Simulation summary

LDA predicts that a (1 1 0)-oriented surface of Ti$_2$MoCu [#123] (thickness t = 4.5 Å) has a calculated E$_{gap}$ of 0.00 eV.
r2SCAN+SOC predicts that a (0 0 1)-oriented surface of Ni$_4$Au$_2$Si$_7$ [#12] (thickness t = 7.5 Å) has a DOS within ~0.2 eV of E$_F$ of 0.457 states/eV per atom.
r2SCAN predicts that a neutral Sc vacancy in ScZn2BiO6 [R3] (40-atom cell, from the pure elements) has a formation energy E$_f$ of 14.22 eV.
HSE06 predicts that a slab model of the (11$\bar{2}$0) surface of ScInS$_2$ (slab thickness of about 7 Å, indexed in the ordered cell, S atoms nearest the surface replaced with Se) has an E$_{vac}$ − E$_{CBM}$ of 3.30 eV.
optPBE-vdW predicts that neutral Ge on the Ni site (GeNi) in Ti$_2$PtNiGe$_2$ [#115] (supercell size: 24 atoms) (remark: doubtful: the moment doesn't fit the electron count, so bands are partly filled on this k-mesh) has a calculated largest energy gap near the Fermi level of 0.253 eV and a calculated electronic gap between occupied and empty levels of 0.000 eV.
Experiment gives NbNi3 (Pmmn) a volume of 12.44 Å³/atom (diffraction). SevenNet-l3i5 (machine-learned potential) predicts that δ-NbNi$_3$ has a cell volume per atom of 12.4 Å^3/atom.
HSE12s+SOC predicts that the (010) surface of Ba2CaMoO6 [C2/m] (8.8 Å film) has a calculated E$_{gap}$ of 3.39 eV.
r2SCAN+D3(BJ) gives neutral Li on the Te site (LiTe) in Li$_3$HTeO$_4$ [#11] (36-atom host supercell, chemical potentials taken from the elemental phases) a formation energy E$_f$ of 5.06 eV.
BEEF-vdW predicts that a substitutional Pd impurity at the Ni site (PdNi) (next to 6 Fe and 6 Ni) in Fe$_2$Ni$_7$ [#162] (1 out of 21) (remark: doubtful: it includes the strain energy of another functional's geometry) has a substitution energy of 0.33 eV.
OFR2 gives TaNb$_2$Ge$_6$ [#21] a DOS within ~0.4 eV of E$_F$ of 0.341 states/eV per atom.
PBEsol gives a substitutional In impurity at the Ga site (InGa) (site 1 of 2) in Ga$_3$Al$_4$As$_7$ [#119] (1 out of 6) a substitution energy of 0.35 eV.
HSE06 predicts that a neutral Pb-site vacancy (VPb) (next to 7 F) in Pb$_7$F$_{12}$Cl$_2$ [#174] (42-atom host supercell, chemical potentials taken from the elemental phases) (remark: doubtful: two programs disagree under PBEsol) has a formation energy E$_f$ of 5.54 eV.
r2SCAN-L predicts that a neutral Sr vacancy (5-fold site) in Sr5Al6 [P-6m2] (33-atom cell) has a DOS within ~0.4 eV of E$_F$ of 0.658 states/eV per atom.
PET-OMat-S (machine-learned potential) gives a (1 0 0)-oriented surface of Ga$_3$NP$_2$ [#119] (thickness t = 5.5 Å) a γ$_{surf}$ of 0.83 J/m^2.
r2SCAN+D3(BJ)+SOC gives a substitutional Au impurity at the Pd site (AuPd) in CaMgPd$_2$Si$_2$ [#164] (1 out of 18) a DOS within ~0.4 eV of E$_F$ of 0.386 states/eV per atom.
HSE06 gives a (10-10) film of Sc3Ir2In3 (about 13 Å thick (on the ordered crystal's own axes), with Y for the outermost Sc) a calculated E$_{gap}$ of 0.00 eV.